First-principles data

Crystal  Symmetry  Case  expt.  Method  Remark  Result
monoclinic ordered Cd0.4Hg0.2Mg0.4S0.8Se0.2  C2  50% unlike-species pairs, C2 ordering  -  r²SCAN  -  V/N 20.2 Å³ per atom
inverse Heusler Ti2FeGa  F-43m  uniaxial strain ε = +1.2% along [111]  -  GGA-PBEsol  -  average DOS within approximately ±0.2 eV of the Fermi level 1.635 states/eV per atom; Fermi velocity averaged over the Fermi surface 1.517 10⁵ m/s; E_strained − E_unstrained 0.741 meV atom⁻¹; uniaxial tensile stress (negative in compression) 1.675 GPa
hexagonal Zn3S2Te  P6_3mc  -  -  HSE06  -  theoretical electronic band gap 1.31 eV
Ba3SeO6  R-3  -  -  HSE06  -  effective mass of electrons 0.58 mₑ
hexagonal Fe4PtNi  P6/mmm  -  -  EAM (force field)  -  V/N 11.4 Å³ per atom
monoclinic MgMn2Hg2Te5  Cm  -  -  r²SCAN  -  mass density 5.787 g/cm3; ⟨dNN⟩ 2.767 angstrom; lattice parameter a 15.08 angstrom; lattice constant b 4.594 angstrom; unit-cell parameter c 11.17 angstrom; angle between the a and c axes of the conventional cell 119.5 deg
BiFe2F9  P321  on the lattice of BiCo2F9  -  r²SCAN  -  maximum site-projected spin moment 4.293 Bohr magnetons
hexagonal krypton  P6_3/mmc  -  -  MACE-MPA-0+D3(BJ) (machine-learned potential)  -  V/N 50.3 Å³ per atom
tetragonal CsSiN  P4/nmm  -  -  GGA-PBEsol  -  ΔHf 0.10 eV atom⁻¹
SnZn7Se4Te4  Pm  -  -  rev-vdW-DF2  -  V/N 22.6 Å³ per atom
tetragonal YFe2Ge2  I4/mmm  at the lattice parameters of YPt2Ge2  -  PBEsol+DMFT  -  largest long-lived d-shell local moment in the paramagnetic state 1.400 Bohr magnetons; maximum instantaneous local moment of a d shell 2.180 Bohr magnetons; ratio of the quasiparticle effective mass to the band mass 2.601
RbErS2  R-3m  +2% uniaxial strain along [1-100]  -  r²SCAN0  -  maximum site-projected spin moment 2.954 Bohr magnetons
monoclinic CaFeCl5  C2/c  -  -  MACE-MPA-0 (machine-learned potential)  not the ground state  lowest optical-branch frequency at the BZ center (negative for an imaginary mode) -61.29 cm⁻¹
orthorhombic indium(III) oxide  Cmcm  -  In2O3 (Ia-3): band gap 2.8 eV (indirect)  GW (G0W0 from r²SCAN)  -  theoretical electronic band gap 1.53 eV
monoclinic CCl3F3Si  C2/m  uniaxial strain ε = +2.4% along [100]  unstrained CCl3F3Si (C2/m): volume 21.24 Å³/atom (diffraction)  r²SCAN+D3(BJ)  -  V/N 21.0 Å³ per atom
Co6PtGe4  P3m1  -1.5% biaxial strain in the (0001) plane  -  GGA-PBEsol  -  net magnetic moment μ 0.32 μB/atom